{"compound": "NiAs-type titanium monoarsenide(101̄1) surface", "space_group": "#194", "method": "GGA-PBEsol", "electron work function [eV]": 3.3}
{"compound": "L12 Pd₃Au(111) surface", "space_group": "#221", "system": "slab: large", "method": "RPBE", "oxygen adsorption energy calculated with the RPBE functional [eV]": 1.46}
{"compound": "rock-salt indium(III) nitride(100) surface", "method": "r²SCAN+rVV10", "electron affinity χ from a semilocal functional [eV]": 3.96, "ionisation potential from a semi-local functional [eV]": 4.43, "experimental value": "InN (P63mc): electron affinity 5.8 eV (approximate value)"}
{"compound": "Pb₂Se₅", "space_group": "#1", "method": "HSE06 with spin-orbit coupling where it matters, averaged at 300 K, over all directions", "average hole effective mass (HSE06) [m_0]": 0.47}
{"compound": "Gd₃YMo₆O₂₄", "space_group": "#1", "method": "r²SCAN", "formation enthalpy [eV atom⁻¹]": -2.7}
{"compound": "P4Se4", "space_group": "P21/c", "system": "(011) surface", "method": "r²SCAN+rVV10", "specific surface energy [J/m^2]": 0.2}
{"compound": "ErSF", "space_group": "#129", "method": "r²SCAN+rVV10", "average volume per atom [Å^3/atom]": 15, "experimental value": "volume 15.94 Å³/atom (diffraction)"}
{"compound": "magnesium tetraboride(210) surface", "space_group": "#62", "method": "band alignment in G0W0 (on r²SCAN's bands)", "remark": "about 1.6 eV less on a face of like energy", "IP (G0W0) [eV]": 4.30, "EA (G0W0, most stable surface) [eV]": 3.51}